Simulation summary

Formula  Symmetry  System  Functional  ΔH_f [eV/atom]  observed
CaLaPdGa  Amm2  -  r2SCAN  -0.68  -
LaRh2In  Fm-3m  -  PBE  -0.56  -
Ra2Ca2Bi2O  P63/mmc  -  r²SCAN+rVV10  -1.60  -
Cu2Ga  I4/mmm  -  r2SCAN  -0.07  -
AcIr3B  Pm-3m  -  r²SCAN+rVV10  -0.36  -
Cs2Sn2O3  I213  -  r²SCAN+rVV10  -1.63  -
potassium orthogermanate  P-1  -  r2SCAN  -1.82  -
3R-silver cobalt oxide  -  -  r²SCAN+rVV10  -1.04  -
Ca4LaO5  I4/mmm  -  r2SCAN  -3.12  -
2H-tungsten disulfide  -  -  r²SCAN+D4  -0.92  formation enthalpy = -259.4 kJ/mol (hexagonal, 298 K)
bismuth sulfochloride  P21/m  -  r²SCAN+rVV10  -0.82  BiSCl (Pnma): formation enthalpy = -208 kJ/mol (give or take 0.023, at 298 K, from decomposition pressures)
Sillén-type BaBiO2Br  Cmcm  -  r²SCAN+rVV10  -2.19  -
CaPd6Sn  Fm-3m  -  r2SCAN  -0.53  -
CuGeI3  Pm  -  r²SCAN+rVV10  -0.22  -
CsB4CN3  Cmcm  -  r2SCAN  -1.02  -
TlCuZr2Se4  R3m  -  r2SCAN  -1.06  -
LaPb2  I41/amd  -  r2SCAN  -0.66  LaPb2 (phase not stated): formation enthalpy = -180.8 kJ/mol (direct isoperibol calorimetry)
cadmium selenate  Cmcm  -  r2SCAN  -0.97  CdSeO4 (phase not stated): formation enthalpy = -151.3 kcal/mol (298 K)
Li2ZrMoO6  R3  -  r²SCAN+rVV10  -2.69  -
rock-salt PaAs  -  -  PBE  -1.07  -
CsCuCl2  R-3m  without spin polarization  r²SCAN+rVV10  -1.44  -
CrOF  P21/m  -  r²SCAN+U+rVV10  -2.48  -
Lu2Y2ON3  P4/mmm  -  PBE  -2.05  -
YOI  P4/nmm  -  HSE06+D3  -2.99  -
Gd3O4F  I-4m2  -  r2SCAN  -3.67  -
CdIBr  P-3m1  -  r²SCAN+rVV10  -0.86  -
sodium orthovanadate  P-421c  -  r2SCAN  -2.30  Na3VO4 (phase not stated): formation enthalpy = -420 kcal/mol (298 K)
gallium monoiodide  Cmcm  -  HSE06+D3  -0.34  -
tin sesquioxide  P42/m  -  r2SCAN  -1.62  -
SrLaSe3  P21/c  -  r²SCAN+rVV10  -2.13  -
NpCu4Si2  Cmmm  -  r2SCAN  -0.32  -
BaSrAuSn  F-43m  -  r2SCAN  -0.69  -